Simulation summary

According to DFT-HSE06, tetragonal Al₂GeTe [I4̄2d, no. 122] (applied [100]–[001] shear of +2.25%) has a computed direct band gap of 1.591 eV.
According to DFT-HSE06, rhombohedral Ti₂Ge₅C₇ [R3m, no. 160] (-2.4% isotropic strain within the (0001) plane) has a computed direct band gap of 2.101 eV.
According to mTASK, monoclinic GaAlIn₂P₂Sb₂ [Cm, no. 8] (under biaxial strain of -2.4% in the (010) plane, other dimensions fixed) has a computed direct band gap of 1.629 eV.
At the DFT-HSE06 level, rhombohedral Al₂Ga₃P₂Sb₃ [R3m, no. 160] (in the Ga₃Al₂As₂Sb₃ lattice) shows a computed direct band gap of 0.660 eV.
At the GW (G₀W₀@PBE) level, rhombohedral RbCsHCl [R3m, no. 160] (-0.8% isotropic strain within the (0001) plane) shows a computed direct band gap of 5.735 eV.
According to DFT-HSE06, rhombohedral CaGeTe₂ [R3̄m, no. 166] has a computed direct band gap of 2.088 eV.
At the HSE06+D3(BJ) level, rhombohedral Zn₂SiGeSe₆ [R3, no. 146] (+0.75% strain applied along the [0001] axis) shows a computed direct band gap of 1.139 eV, an E(ε) − E(0) of 0.169 meV per atom and a tension-positive uniaxial stress of 0.314 GPa.
At the GW (G₀W₀@HSE06) level, BeZn4Se2Te3 [Cm] (at 2 GPa) shows a computed direct band gap of 2.836 eV.
Measurements on Mg0.25Zn0.75O (alloy, wurtzite, P63mc) find a band gap of 3.8 eV (film, 300 K, optical absorption). According to BLYP, tetragonal Zn₃MgO₄ [P4̄m2, no. 115] has a computed direct band gap of 1.343 eV.
At the WC level, tetragonal KRb₃S₂ [P4̄m2, no. 115] shows a computed direct band gap of 2.133 eV.
At the DFT (LDA) level, rhombohedral Ba₂STe [R3̄m, no. 166] shows a computed direct band gap of 1.621 eV.
At the DFT-HSE06 level, cubic AlMgIrTi [F4̄3m, no. 216] (in the TiIrZnAl lattice) shows a computed direct band gap of 1.953 eV.